Simulation summary

We ran RS-DDH on C6H22Br4N2Sn (space group P-1, triclinic) (P = 4 GPa) and found that its theoretical lowest direct bandgap is 6.511 eV.
When CsPbInBr5Cl (space group P1, triclinic) (P = 1.5 GPa) is calculated with AM05, the theoretical lowest direct bandgap is 2.582 eV.
We ran DFT-PBEsol on Ca3V2O8 (space group C2/m, monoclinic) and found that its theoretical lowest direct bandgap is 3.567 eV. Experiment gives Ca3V2O8 (R3c) an optical gap of 3.55 eV (powder, UV-vis diffuse reflectance onset).
When Ca2HfTiO6 (space group I4/m) (+1.6% uniaxial strain along [100]) is calculated with GW (G0W0 from r²SCAN), the theoretical lowest direct bandgap is 4.826 eV.
When Ga3SiCP2N (space group Pm, monoclinic) is calculated with DFT-HSE06, the theoretical lowest direct bandgap is 1.363 eV.
We ran AK13 on C6H6In2F2O4 (space group P-1) (at 2 GPa) and found that its theoretical lowest direct bandgap is 3.841 eV.
When B4SbAsP2 (space group Pm, monoclinic) (under +4.5% shear between [010] and [001]) is calculated with DFT-PBEsol, the theoretical lowest direct bandgap is 0.516 eV.
When Fr4AgBr3 (space group Cmmm, orthorhombic) is calculated with SCAN0, the theoretical lowest direct bandgap is 3.578 eV and the 50th-percentile optical transition energy is 9.178 eV.
We ran DFT-r2SCAN on Pb3MgS4 (space group P4/mmm) (+1% biaxial strain in the (001) plane) and found that its theoretical lowest direct bandgap is 0.699 eV.
We ran DFT-r2SCAN on cubic CaZrO3 (space group Pm-3m) and found that its theoretical lowest direct bandgap is 4.229 eV.
When MgC2 (space group P42/mnm, tetragonal) (+0.75% (110) biaxial strain) is calculated with DFT-HSE06, the theoretical lowest direct bandgap is 4.061 eV, the strain energy per atom is 0.802 meV atom⁻¹ and the average of the two in-plane principal stresses (tension taken as positive) is 1.443 GPa.
We ran DFT (LDA) on Li6TaBiO8 (space group Fmm2, orthorhombic) (uniaxial strain ∥ [010]: -3%) and found that its theoretical lowest direct bandgap is 2.330 eV.